Compound  Symmetry  Case  Functional  Remark  Result  observed
CsAgPo  P4/nmm  +2% biaxial strain in the (001) plane  DFT-HSE06  -  lowest optical phonon at the zone centre (negative if imaginary) 24.90 cm⁻¹  -
S2V3  No. 139  -  HSE06+D3(BJ)  doubtful: it relaxed to a cell whose proportions differ from the given one's by over 8%  lowest optical phonon at the zone centre (negative if imaginary) 125.3 cm⁻¹  -
BiBrTe  No. 156  -  PET-OMat-S+D3(BJ) (machine-learned potential)  -  lowest optical phonon at the zone centre (negative if imaginary) 76.80 cm⁻¹; mean lattice thermal conductivity at 300 K 2.124 W/(m K); lattice thermal conductivity across the c axis at 300 K 2.810 W/(m K); lattice thermal conductivity along the c axis at 300 K 0.750 W/(m K); mean lattice thermal conductivity at 300 K with a single isotope of each element 2.139 W/(m K)  thermal conductivity 1.3 W/(m K) (295 K, less the electrons' part, experimental lattice part)
AsBaFeO6  No. 149  -  DFT-r2SCAN  not the ground state  lowest optical phonon at the zone centre (negative if imaginary) 95.01 cm⁻¹  -
Sn3Ge8Pb  P3m1  -  DFT-PBEsol  -  lowest optical phonon at the zone centre (negative if imaginary) 24.46 cm⁻¹  -
VPt2Se4Te2  C2/m  -  rVV10  -  lowest optical phonon at the zone centre (negative if imaginary) -70.11 cm⁻¹  -
B5N2P2Sb  No. 160  -  PET-OMat-S (machine-learned potential)  -  lowest optical phonon at the zone centre (negative if imaginary) 90.33 cm⁻¹  -
BiSeCl (bismuth selenochloride)  No. 59  -  DFT (LDA)  -  lowest optical phonon at the zone centre (negative if imaginary) -54.59 cm⁻¹  -
Sn3CuO4  Amm2  -  r²SCAN+rVV10  -  lowest optical phonon at the zone centre (negative if imaginary) 72.44 cm⁻¹  -
AuMg4  No. 139  -  optB88-vdW  -  lowest optical phonon at the zone centre (negative if imaginary) 84.43 cm⁻¹  -
Ge2Ni2PtRh  No. 99  -  PET-OMat-S (machine-learned potential)  -  lowest optical phonon at the zone centre (negative if imaginary) 88.23 cm⁻¹  -
LaMg4Zn  No. 123  -  DFT-r2SCAN  -  lowest optical phonon at the zone centre (negative if imaginary) 70.47 cm⁻¹  -
Br3I  No. 2  at a pressure of 3 GPa  PET-OMAD-S+D3(BJ) (machine-learned potential)  -  lowest optical phonon at the zone centre (negative if imaginary) 49.84 cm⁻¹  -
CGe2Si4Sn  No. 8  -4.5% biaxial (001) strain at constant perpendicular cell length  DFT-PBEsol  doubtful  lowest optical phonon at the zone centre (negative if imaginary) 35.90 cm⁻¹  -
BaSrIn2N2  Imma  -  PET-OMAD-S (machine-learned potential)  -  lowest optical phonon at the zone centre (negative if imaginary) 44.62 cm⁻¹  -
SnPbSi2O8  P2/m  -  PET-OMAD-S+D3(BJ) (machine-learned potential)  -  lowest optical phonon at the zone centre (negative if imaginary) 111.4 cm⁻¹; mean lattice thermal conductivity at 300 K 13.70 W/(m K); mean lattice thermal conductivity at 300 K with a single isotope of each element 13.81 W/(m K)  -